Calculated properties

* InTlSe₂ (R3m), temperature: 300: r2SCAN c-axis lattice thermal conductivity at room temperature from the Boltzmann transport equation with r2SCAN 0.70 W/(m K)
* MgSi₄C₃N₁₀ (P2): PBE0 calculated minimum direct energy gap 6.32 eV, volumetric mass density 2.16 g cm⁻³, formation energy ΔEcp relative to the most competing phases 101 meV/atom
* Sb₂B₃N₃ (P321): r2SCAN+rVV10 ΔHf -1.00 eV/atom
* Cu₂BC₄NI₂ (C2): HSE06 calculated minimum direct energy gap 0.16 eV, calculated energy gap including spin-orbit interaction 0.16 eV
* WInGdO₆ (Pna2₁): r2SCAN K0 161 GPa
* Zn₄MgS₅ (I-4): r2SCAN cell volume per atom 20.2 Å³/atom
* zinc-blende ZnS (F-43m): HSE06 (remark: without LO-TO splitting) highest optical phonon frequency at Γ 271 cm^-1 [experiment: highest zone-centre phonon 278 cm⁻¹ (at 16 K, by Raman scattering)]
* GaGe₂ (I4₁/amd): r2SCAN K0 61 GPa
* InGa4N5 (I-4), temperature: 300: HSE06 component of the lattice thermal conductivity tensor along c at room temperature (DFT-HSE06, BTE) 83.08 W/(m K) [experiment: InGa4N5 (alloy, P63mc): thermal conductivity 4.7 W/(m K) (film, doped, 125 nm, along c, 295 K, time-domain thermoreflectance)]
* SrV2O4 (C2221): r2SCAN+U G 98 GPa, Young's modulus E 247 GPa
* MoO₂H (R3m): r2SCAN+U maximum magnetic moment on an individual atom 1.76 μB, magnetic polarization J 0.00 T, min(E_non-FM) − EFM -27 meV per magnetic atom
* In₈Au₅Cs₂ (P-3m1): r2SCAN volumetric mass density 8.18 g cm⁻³, formation energy ΔEcp relative to the most competing phases 34 meV/atom, cohesive energy (E_coh) 2.81 eV/atom, density of states at the Fermi level 0.34 per eV per atom
* BeScB₄ (Cmmm): r2SCAN cell volume per atom 8.5 Å³/atom
* CsCl-type CuLu: PBEsol cell volume per atom 18.5 Å³/atom
* Ti₇Hf₃O₂₀ (P2/c): HSEsol cell volume per atom 10.2 Å³/atom
* LaTl2 (P63/mmc): PBEsol calculated band gap 0.00 eV